triclinic Cd12Na2Se2S13 (P1, #1)
functional: r²SCAN+rVV10
total magnetic moment per atom: 0.00 Bohr magnetons per atom

rhombohedral Co4Cu3O7 (R3m, #160)
functional: r2SCAN meta-GGA
total magnetic moment per atom: 0.00 Bohr magnetons per atom

tetragonal IrBaTe3 (P4/nmm, #129)
functional: r2SCAN meta-GGA
average volume per atom: 32.7 Å^3/atom

LaTiSbS6 (P21/m)
functional: r²SCAN+rVV10
calculated VBM–CBM gap: 0.85 eV

orthorhombic CoMn3P3 (Pnma, #62)
functional: r²SCAN+rVV10
average volume per atom: 12.3 Å^3/atom

triclinic NbBiO3 (P-1, #2)
functional: r²SCAN+rVV10
average volume per atom: 15.9 Å^3/atom

LiBiSe2 (R-3m), (0001) surface
functional: r²SCAN+rVV10
surface formation energy: 0.41 J m-2

rock-salt ScSb (Fm-3m)
functional: GGA-PBEsol
bulk modulus K: 73 GPa
experiment: bulk modulus = 58 GPa (powder, synchrotron X-ray diffraction under pressure)

orthorhombic Cr3Hf3Si3H2(001) (Pmmn, #59)
functional: r2SCAN meta-GGA
workfunction: 3.61 eV

orthorhombic CoDyGe (Pnma, #62)
functional: r2SCAN meta-GGA
remark: 4f moments left out
total magnetic moment per atom: 0.00 Bohr magnetons per atom

orthorhombic FeHSe2 (Pca21, #29)
functional: r2SCAN meta-GGA
remark: the magnetic order is undecided
largest atom-resolved magnetic moment: 0.93 Bohr magnetons
saturation magnetic polarisation Js: 0.00 T
lowest energy among non-FM spin configurations, referenced to FM: -0.4 meV per magnetic atom

NbVO5 (Cm)
functional: r2SCAN meta-GGA
average volume per atom: 13.1 Å^3/atom

CdZnSb2 (P21/m)
functional: r2SCAN meta-GGA
average volume per atom: 29.5 Å^3/atom

monoclinic NbTaSi2N6 (Pm, #6)
functional: r2SCAN meta-GGA
volumetric mass density: 5.89 g/cm3
energy relative to the most stable decomposition products: 82 meV per atom
E_coh per atom: 6.39 eV atom⁻¹

triclinic SnCu2PS4F (P-1, #2)
functional: r²SCAN+rVV10
average volume per atom: 19.7 Å^3/atom

triclinic CrSc2ZnO6 (P1, #1)
functional: r²SCAN+U
E_form: -2.88 eV atom⁻¹